- AlIn4P2Sb3 (space group Imm2): r2SCAN calculated smallest direct gap 0.347 eV
- Mo2S3Se (space group P21/m), under uniaxial strain of +1.5% in the [010] direction, other dimensions fixed: optB88-vdW calculated smallest direct gap 1.397 eV
- Cs2AgBiCl6 double perovskite (space group Fm-3m): optB88-vdW calculated smallest direct gap 2.687 eV
- BeF2 (space group Fm-3m): HSE06@PBE calculated smallest direct gap 9.849 eV
- Ga2HgPb2O6 (space group R-3m): HSE06@PBE calculated smallest direct gap 2.989 eV
- Ge2SiN4 (space group Pm): PBEsol calculated smallest direct gap 2.940 eV
- R-Nb2O5: LDA calculated smallest direct gap 2.625 eV [observed: Nb2O5 (orthorhombic, Pbam): band gap = 3.5 eV]
- GeTe, sheet: LDA calculated smallest direct gap 0.779 eV
- ZnCaO2 (space group P3m1): r2SCAN calculated smallest direct gap 2.196 eV
- Pb2SSe (space group R-3m): PBE0 calculated smallest direct gap 1.350 eV [observed: PbS0.5Se0.5 (alloy, Fm-3m): band gap = 0.33 eV (300 K)]
- GeTiO4 (space group P21): PBE calculated smallest direct gap 4.110 eV
- Ti2SnPb3O9 (space group Cm), +0.5% [010] uniaxial strain: PBE0 (remark: doubtful: the cell may not be fully relaxed) calculated smallest direct gap 4.609 eV
- BiSbTe3 (space group P21/m), under biaxial strain of +1% in the (001) plane, other dimensions fixed: LDA (remark: doubtful: the gap is so narrow that the bands may be crossed or inverted) calculated smallest direct gap 0.065 eV
- Al3B5N8 (space group Pmm2), pressurized to 6 GPa: HSE06@PBE calculated smallest direct gap 5.235 eV
- IrLiCs2C6N6 (space group Fm-3m), +2.4% biaxial strain parallel to (001): mBJ calculated smallest direct gap 6.264 eV
- SnSi3O8 (space group C2/m): HSE06@PBE calculated smallest direct gap 5.351 eV
- ZrHfO4 (space group I41/a): HSEsol calculated smallest direct gap 5.966 eV
- WMoO6 (space group Pmma), +3.6% shear strain between [100] and [001]: HSE06@PBE calculated smallest direct gap 1.768 eV
- HfNBr, 2D sheet: PBE0@PBE calculated smallest direct gap 3.980 eV
- zincblende ZnO: GW (G₀W₀@PBE) calculated smallest direct gap 1.969 eV [observed: band gap = 3.27 eV (zinc blende)]
- hexagonal MoTe2, +3.6% [1-100] uniaxial strain: HSE06@PBE calculated smallest direct gap 1.301 eV [observed: unstrained MoTe2 (P63/mmc): smallest direct gap = 1.03 eV (room-temperature photoluminescence)]
- wurtzite ZnS (space group P63mc): AM05 calculated smallest direct gap 2.245 eV [observed: band gap = 3.91 eV (2H, 2 K, gap at Gamma)]
- Mg2GeSiO6 (space group R3), -3.6% biaxial strain parallel to (0001): r2SCAN+D3(BJ) calculated smallest direct gap 6.193 eV
- In2Sc2YN5 (space group Imm2), -1% biaxial strain parallel to (001): r2SCAN calculated smallest direct gap 1.343 eV